Computed values

crystal & space group & case & measured & theory & remark & result \\
\hline
Ba2FeNbO6 & P4/mmm & F substituting for O (next to 2 Fe), 8.33% F & - & DFT (PBEsol) & not the ground state & cell length a 4.024 Å; unit-cell parameter c 8.156 Å; mean distance between the dopant and its 2 nearest neighbours 2.165 Å; relative change in volume per atom 1.309 % \\
monoclinic ZrO$_2$ & - & Ta dopant on a Zr site (TaZr), Ta doping level: 12.5% & - & DFT (PBE) & - & cell length a 5.171 Å; b-axis length 5.218 Å; unit-cell parameter c 5.371 Å; mean distance between the dopant and its 7 nearest neighbours 2.102 Å; relative change in volume per atom -1.137 % \\
AuCu3-type YSn$_3$ & - & - & a = 4.667 Å (experimental value quoted from Kawashima et al.) & DFT (r2SCAN) & - & cell length a 4.697 Å; ρ$_{calc}$ 7.131 g/cm^3; average nearest-neighbour interatomic distance 3.321 Å; shortest nearest-neighbor distance 3.321 Å \\
MgGe$_2$Br$_6$ & No. 164 & In dopant on a Ge site (InGe), substituted fraction x = 1/8 & - & rVV10 & - & cell length a 4.000 Å; unit-cell parameter c 18.98 Å; mean distance between the dopant and its 6 nearest neighbours 2.941 Å; relative change in volume per atom 0.740 % \\